compound  symmetry  case  method  mean atomic volume [Å³/atom]  measured
trigonal Co$_3$Ni$_4$Cu  P3m1  -3% biaxial strain in the (10-10) plane  DFT (PBEsol)  10.1  -
tetragonal GaAl$_2$N$_3$  I-4m2  -  DFT (PBEsol)  10.8  -
rhombohedral ordered Ge$_{0.2}$Si$_{0.8}$  R3m  -1.5% uniaxial strain along [11-20]  SevenNet-l3i5 (machine-learned potential)  20.9  -
orthorhombic ordered Ga$_{0.5}$Al$_{0.5}$BP$_2$  Imm2  -  DFT-LDA  18.9  -
spinel cadmium aluminum selenide  -  -  DFT (PBE)  23.5  CdAl2Se4 (I-4): volume 25.20 Å³/atom (diffraction)
orthorhombic PbSnSTe  Pmm2  -1.5% biaxial strain in the (001) plane  DFT (PBE)  31.4  -
rock-salt yttrium monosulphide  -  at 6 GPa  PET-OMAD-S (machine-learned potential)  19.2  YS (Fm-3m) at ambient pressure: volume 20.65 Å³/atom (diffraction)
monoclinic Fe$_2$PtNi  P2/m  -0.75% biaxial strain in the (001) plane  PET-OMat-S (machine-learned potential)  12.6  -
orthorhombic NbCd  Pmma  -  DFT (PBEsol)  18.5  -
wurtzite indium mononitride  -  -  DFT-LDA  15.0  volume 15.39 Å³/atom (diffraction)
tetragonal Pb₂CuTeO₆  I4/m, #87  (001) in-plane biaxial strain of -1%  SevenNet-l3i5 (machine-learned potential)  13.2  -
trigonal tellurium  -  -  DFT (PBE)  34.7  volume 33.77 Å³/atom (diffraction)
PbVO3  P4mm  spins ferromagnetic  PBE+D3(BJ)  13.7  PbVO3 (P4mm): volume 13.45 Å³/atom (90 K, diffraction)
tetragonal ordered LaGa$_{0.5}$Al$_{0.5}$O$_3$  P4/mmm  at 5 GPa  DFT (PBEsol)  10.9  -
tetragonal lithium indate  P4/mmm  at 5 GPa  rev-vdW-DF2  10.1  -
trigonal GaAlNP  P3m1  -  DFT (PBE)  15.7  -